DFT results

With GGA-PBEsol, we obtain for K3Co2TaN4 (space group P-1) a formation enthalpy of -0.34 eV per atom. Calculations on BaThS3 (space group Pnma) with r²SCAN yield a formation enthalpy of -2.38 eV per atom. With r²SCAN, we obtain for RbKPdTeO₅ (space group C2/m) a formation enthalpy of -1.33 eV per atom. With r²SCAN, we obtain for Nb₂O₅ (space group P4₁2₁2) a formation enthalpy of -2.88 eV per atom. When Nb2O5 (phase not stated) is measured, the formation enthalpy is -1903.3 kJ/mol. With r²SCAN, we obtain for Rh₅Ge₃ (space group Pbam) a formation enthalpy of -0.47 eV per atom. With r²SCAN, we obtain for Mo4Zn3Al8Si (space group P4/mmm) a formation enthalpy of -0.26 eV per atom. Calculations on Ba3YIn2O4 (space group P21/m) with GGA-PBEsol yield a formation enthalpy of -2.27 eV per atom. Calculations on Ca₂OSe (space group Pmmm) with HSEsol yield a formation enthalpy of -2.62 eV per atom. Calculations on Ca₂AuO₂Cl (space group R-3m) with r²SCAN yield a formation enthalpy of -2.36 eV per atom. Calculations on ZrCl₃ (space group C2/m) with r2SCAN+rVV10 yield a formation enthalpy of -2.11 eV per atom. Experimentally, ZrCl3 (phase not stated) has a formation enthalpy of -171 kcal/mol (298 K). Calculations on Zr₈O₈TeSe₃S₄ (space group P4mm) with r2SCAN+rVV10 yield a formation enthalpy of -2.72 eV per atom. With r²SCAN, we obtain for NaB₁₃C₂ (space group Imma) a formation enthalpy of -0.19 eV per atom. With r2SCAN+rVV10, we obtain for scheelite-type CaMoO₄ a formation enthalpy of -2.79 eV per atom. Measurements on CaMoO4 (I41/a) find a formation enthalpy of -372.3 kcal/mol (298 K). With GGA-PBEsol, we obtain for YRhAsO (space group P4/nmm) a formation enthalpy of -2.00 eV per atom. Calculations on AgCuF₃ (space group Pnma) with r²SCAN yield a formation enthalpy of -1.59 eV per atom. With r²SCAN, we obtain for Zr₃O₃N₂ (space group C2) a formation enthalpy of -2.86 eV per atom. With r2SCAN+rVV10, we obtain for HfTe₃ (space group P2₁/m) a formation enthalpy of -0.73 eV per atom. With r2SCAN+rVV10, we obtain for Na₂Si₄O₉ (space group Ccc2) a formation enthalpy of -2.86 eV per atom. Calculations on Na₂Sn₂O₃ (space group I2₁3) with r2SCAN+rVV10 yield a formation enthalpy of -1.56 eV per atom. With r²SCAN, we obtain for CaTaN2 (space group P63/mmc) a formation enthalpy of -1.38 eV per atom. Measurements on CaTaN2 (R-3m) find a formation enthalpy of -643.7 kJ/mol (powder, high-temperature oxide melt drop solution calorimetry). Calculations on LiAlGeSiN₄ (space group I-4) with r²SCAN yield a formation enthalpy of -1.05 eV per atom. With HSE06, we obtain for trigonal HfMo2O8 (space group P-3m1) a formation enthalpy of -2.41 eV per atom. With r²SCAN, we obtain for SrCa₃Hf₄O₁₂ (space group R3c) a formation enthalpy of -3.63 eV per atom. With r2SCAN+rVV10, we obtain for Bi₂NiO₄ (space group P4/ncc) a formation enthalpy of -1.29 eV per atom.